Computed values

GaTi₂Mg (No. 119) was studied in r2SCAN, where its mean atomic volume equals 17.1 Å³/atom. Within HSE06+D3, C3H3BrN2O3 (P21/m) (-1% biaxial strain in the (001) plane) is found to have a mean atomic volume of 12.1 Å³/atom. AlCd₂O₄ (No. 139) was studied in r2SCAN, where its mean atomic volume equals 11.2 Å³/atom. Within HSE06, copper germanium sulphide (No. 8) is found to have a mean atomic volume of 18.8 Å³/atom. Within r2SCAN, MgLi₂SiS₂Te₂ (No. 5) is found to have a mean atomic volume of 24.8 Å³/atom. Within PBEsol, Ge3C4 (C2/m) is found to have a mean atomic volume of 11.2 Å³/atom. indium monobromide (No. 63) (-1.5% biaxial strain parallel to (010)) was studied in AM05, where its mean atomic volume equals 31.1 Å³/atom. Experimentally, unstrained InBr (Cmcm) has a volume of 32.67 Å³/atom (diffraction). ZnPbSSe (No. 186) was studied in r2SCAN, where its mean atomic volume equals 28.3 Å³/atom. zirconium disulphide (No. 227) was studied in MACE-MPA-0 (machine-learned potential), where its mean atomic volume equals 24.3 Å³/atom. lutetium polonide (No. 225) was studied in PBEsol, where its mean atomic volume equals 29.1 Å³/atom. Measurements on LuPo (Fm-3m) find a volume of 29.20 Å³/atom (diffraction). MoBaSbO₆ (No. 149) was studied in PET-OMat-S (machine-learned potential), where its mean atomic volume equals 16.3 Å³/atom. Within r2SCAN+D3(BJ), C₁₀H₂₄Cu₂N₄O₈ (No. 2) (remark: not the ground state) is found to have a mean atomic volume of 8.3 Å³/atom. Experiment gives it a volume of 8.57 Å³/atom (123 K, diffraction). Within SOGGA11, YGeTeO₆ (No. 149) is found to have a mean atomic volume of 13.0 Å³/atom. Within PBEsol, WSr₃S₆ (No. 12) is found to have a mean atomic volume of 24.8 Å³/atom. Cr₂WTaC₄ (No. 12) was studied in HSE06 (remark: doubtful), where its mean atomic volume equals 10.0 Å³/atom. ordered Ge₁.₅Si₁.₅N₄ (No. 146) (+1.5% strain applied along the [0001] axis) was studied in r2SCAN, where its mean atomic volume equals 10.5 Å³/atom. Within GFN1-xTB (tight binding), Pb4SSeTe2 (C2) is found to have a mean atomic volume of 27.8 Å³/atom. Within r2SCAN+rVV10, C4H8N10O8 (P-1) is found to have a mean atomic volume of 9.3 Å³/atom. Experimentally, C4H8N10O8 (P-1) has a volume of 9.79 Å³/atom (296 K, diffraction). cadmium monoxide (No. 186) was studied in r2SCAN, where its mean atomic volume equals 16.5 Å³/atom. Experiment gives CdO (Fm-3m) a volume of 12.95 Å³/atom (diffraction). Bi₂In₃Cu₂ (No. 12) was studied in HSE06, where its mean atomic volume equals 23.5 Å³/atom. Within SOGGA, ZrPd2Ga (Fm-3m) is found to have a mean atomic volume of 16.0 Å³/atom. FeMn₅ (No. 65) was studied in HSE12s, where its mean atomic volume equals 18.2 Å³/atom. Ti3S2Se2Te2 (P3m1) was studied in r2SCAN+D3(BJ), where its mean atomic volume equals 22.7 Å³/atom. L12 GaFe₃ (No. 221) (-1.5% strain applied along the [111] axis) was studied in MACE-MPA-0 (machine-learned potential), where its mean atomic volume equals 12.2 Å³/atom. When unstrained GaFe3 (Pm-3m) is measured, the volume is 12.45 Å³/atom (diffraction).